cubic Li2PdAl (F-43m), neutral Pd-site vacancy, 32-atom simulation cell, with respect to the elemental phases by PET-MAD-S 1.6 (machine-learned potential) -> E_f 2.4 eV
tetragonal Ga3PSb2 (I-4m2), (100) facet, 6.3 Å thick film by PBEsol+D3 (remark: doubtful: it includes the strain energy of another functional's geometry) -> surface formation energy 0.8 J m-2
Hf4Se3S5 (Cm), sheet, 1 layer by LDA -> IP 6.1 eV
ScLiSn (F-43m), neutral Sc vacancy, 24-atom cell, from the pure elements by PBE -> E_f 0.7 eV
tetragonal Li5GaN2Te (P4/mmm), Sb at the Te position, site fraction 1/4 by rSCAN (remark: doubtful) -> total magnetization of the cell 1 μB
triclinic PbGeBi2Te5 (P1) by PET-OMAD-S (machine-learned potential) -> Debye temperature derived from elastic moduli 149.9 K
tetragonal CsMnSb (P4/nmm) by LDA -> maximum spin magnetic moment on a single atom 4.248 μB; vs expt.: ordered moment = 4.31 μB (powder, for Mn, 10 K, neutron diffraction)
trigonal HfNbCrN3 (P3m1), S at the N position (next to 3 Hf and 3 Nb), site fraction 1/12 by LAK (remark: doubtful: the cells may differ in a second way, such as a distortion that only some of them made, so their differences needn't come from the stated change) -> electronic density of states near the Fermi level (within about 0.4 eV) 0.269 states/eV per atom, spin polarization ratio near the Fermi energy -17.28 %, total magnetization of the cell 8.865 μB, maximum spin magnetic moment on a single atom 2.720 μB
pyrite-type RhTe2, (001) facet, 12.9 Å thick film by r2SCAN -> surface formation energy 0.4 J m-2
orthorhombic CoNi3Si8 (Pmmm), Pt at the Ni position (site 2 of 2), site fraction 1/6 by PBE -> electronic density of states near the Fermi level (within about 0.4 eV) 0.184 states/eV per atom
ZrVS4, nanosheet by PW91 -> magnetization M 0.2 μ_B/atom
LiScBiNbO6 (Pm) by HSEsol -> calculated band gap 4.3 eV
trigonal TiWN (P3m1), neutral Ti-site vacancy, 27-atom simulation cell, with respect to the elemental phases by r2SCAN (remark: doubtful: it includes the strain energy of another functional's geometry) -> E_f 3.1 eV
monoclinic ZnGa2Te4 (C2) by PBEsol -> calculated band gap 0.9 eV; vs expt.: ZnGa2Te4 (defect chalcopyrite, I-4): band gap = 1.35 eV (298 K, structure uncertain)
orthorhombic Ga2AlAs3 (Imm2) by r2SCAN -> unit cell dimension a 4.014 angstrom, lattice parameter b 12.03 angstrom, unit-cell parameter c 5.666 angstrom, ρ 4.748 g/cm³, average nearest-neighbor distance ⟨d_NN⟩ 2.453 angstrom, shortest interatomic distance 2.453 angstrom
tetragonal Ni3S4 (I41/amd), neutral S-on-Ni antisite defect (4-fold site), 28 atoms per supercell by PBEsol -> mean outward relaxation of the nearest neighbours around the defect 0.181 angstrom, displacement d_max of the most displaced host atom 0.285 angstrom
rhombohedral Ba2N (R-3m) by PBEsol -> atomic volume 34 Å³ per atom; vs expt.: volume = 35.03 Å³/atom (293 K, diffraction)
In2CS (P3m1) by MACE-MPA-0 (machine-learned potential) -> ΔH_f 0.3 eV per atom
ZnSiN2 (P3m1), neutral Zn-on-Si antisite, 36-atom cell, from the pure elements by PET-OMat-S (machine-learned potential) -> E_f 1.9 eV
monoclinic ordered MoS0.5Se0.25Te1.25 (Pm), neutral Te-site vacancy (site 4 of 5), 24 atoms per supercell by rev-vdW-DF2 -> mean outward relaxation of the nearest neighbours around the defect -0.033 angstrom, displacement d_max of the most displaced host atom 0.127 angstrom
B1 NaBr by r2SCAN -> ΔH_f -1.9 eV per atom; vs expt.: formation enthalpy = -361 kJ/mol (compiled standard enthalpy)
Bi3SbTe6, neutral Sb-on-Bi antisite (site 2 of 3) in a sheet, 20-atom cell by PBE -> electron affinity (EA) 4.5 eV
ZrVB4 (Immm) by MACE-MPA-0 (machine-learned potential) -> bulk modulus 235 GPa
orthorhombic ZrAs2 (Pnma) by optB88-vdW -> electronic density of states near the Fermi level (within about 0.4 eV) 0.185 states/eV per atom
monoclinic Ni2Cu5 (C2/m), (100) facet, 8.2 Å thick film by EAM (force field) -> surface formation energy 2.4 J m-2
InGaAlAs3 (Imm2), neutral As vacancy (next to 2 Al and 2 In), 30-atom cell, from the pure elements by LDA (remark: doubtful: it includes the strain energy of another functional's geometry) -> E_f 3.2 eV
hexagonal TaMoCN (P-6m2) by PET-OMAD-S (machine-learned potential) -> ΔH_f -0.5 eV per atom
tetragonal MoCoNiCu (I-4m2) by PET-OMat-S (machine-learned potential) -> bulk modulus 213 GPa
pyrargyrite Ag3SbS3 (R3c) by LDA -> unit cell dimension a 10.44 angstrom, unit-cell parameter c 9.091 angstrom; vs expt.: a = 11.047, c = 8.719 Å (pyrargyrite)
trigonal VSSe (P3m1), nanosheet, thickness of 4 layers by LDA (remark: doubtful) -> work function φ 5.1 eV
trigonal CdAs2O6 (P-31m), (11-20) facet, 9.8 Å thick film by PBE -> calculated minimum direct energy gap 1.490 eV
monoclinic In2GaSe2S (Cm) by HSE06@PBE -> calculated band gap 1.1 eV